Calculated properties

When SbIn3S4Te2 [Cm, monoclinic] (+1.6% axial strain in the [001] direction) is calculated with HSE06, the computed Eg (direct) is 2.342 eV. We ran r2SCAN on Sr2CuO2I [R-3m] and found that its enthalpy of formation is -2.21 eV/atom. When W2VCo2Si4 [P3m1, trigonal] is calculated with r2SCAN, the volume per atom is 14.4 Å3/atom. We ran PBE+U on K2Ni2O3 [P43212, tetragonal] and found that its max. atomic spin moment ms is 1.730 μ_B. We ran r2SCAN+D4 on C6H2B2Cl2S4 [P-1] (at 2 GPa) (remark: doubtful) and found that its harmonic mean of the directional hole effective masses is 0.822 m_e. We ran PBEsol on VTa2SiC4 [R3m] and found that its density of states within about 0.2 eV of the Fermi energy is 0.365 states/eV per atom. When CaPdPtGe2 [I-4m2] is calculated with MACE-MPA-0 (machine-learned potential), the volume per atom is 19.1 Å3/atom. When TiPdGe [P-62m, hexagonal] (+2% axial strain in the [1-100] direction) is calculated with r2SCAN, the volume per atom is 15.6 Å3/atom. In the lab, unstrained TiPdGe (P-62m) shows a volume of 15.52 Å³/atom (293 K, diffraction). We ran PBEsol on Cu2B2S3Se [Pc] and found that its median optical excitation energy is 4.945 eV. We ran HSE06 on BaSn2O3 [C2/c, monoclinic] (P = 1 GPa) and found that its cell parameter a is 5.663 Å, its lattice parameter b is 10.78 Å, its unit-cell parameter c is 8.072 Å, its density is 5.702 g cm⁻³, its avg. NN distance rNN is 2.154 Å and its d_min(Sn–first shell) is 2.045 Å. We ran mBEEF on Al3B5P5As3 [P3m1, trigonal] and found that its enthalpy of formation is -0.21 eV/atom. We ran r2SCAN+rVV10 on Na2MnF6 [P-31m] (spins alternating (11-20) planes) and found that its net spin moment is 0.00 μB/atom.